formula; symmetry; case; method; result; measured
rhombohedral In2CO; R-3m; -; SevenNet-l3i5 (machine-learned potential); formation energy 0.02 eV per atom; -
Ti3CuAl2; P2/m; -; EAM (force field); frequency of the lowest Γ-point optical mode (negative values denote imaginary frequencies) 73.81 cm^-1; -
BiInSe3; -; isolated sheet, +3.6% uniaxial strain in its plane, at right angles to a shortest lattice vector; DFT-PBEsol; computed direct gap Eg,dir 0.819 eV; -
monoclinic CdSiO3; C2/m; -4.5% biaxial strain in the (100) plane; DFT-PBE; computed electronic band gap 2.16 eV; unstrained CdSiO3 (P21/c): band gap 5.1 eV (powder, 10 K, synchrotron UV-VUV luminescence excitation edge)
trigonal Au3Cu5Sb8; P-3m1; -; SevenNet-0 (machine-learned potential); formation energy -0.01 eV per atom; -
orthorhombic AuHgPb8; C222; on the lattice of AuHgSn8; DFT-PBE; "avg. NN distance rNN 2.926 Å; average Pb-site bond length (4 nearest neighbors) 3.047 Å"; -
monoclinic PbSi2N4; Cc; -; DFT-PBE; frequency of the lowest Γ-point optical mode (negative values denote imaginary frequencies) 76.36 cm^-1; -
alpha-V2O5; Pmmn; -1.5% biaxial strain in the (100) plane; DFT-PBE; mean atomic volume 13.0 Å^3/atom; unstrained V2O5 (Pmmn): volume 12.80 Å³/atom (292 K, diffraction)
trigonal HfW4NbC6; P3m1; on the lattice of HfTa4NbC6; LDA (VWN); density of states within about 0.4 eV of the Fermi energy 0.450 states/eV per atom; -
rhombohedral ordered Mg0.5Zn0.5CrO3; R3; -; DFT-r2SCAN; computed Eg sampled on the k-grid (possibly larger than the full-zone gap, set to 0 when less than 0.1 eV) 0.00 eV; -
NbMoCu6; P-6m2; at 8 GPa; WC; density of states within about 0.2 eV of the Fermi energy 0.862 states/eV per atom; -
cubic CaAu2Cd; Fm-3m; -; AM05; formation energy -0.51 eV per atom; -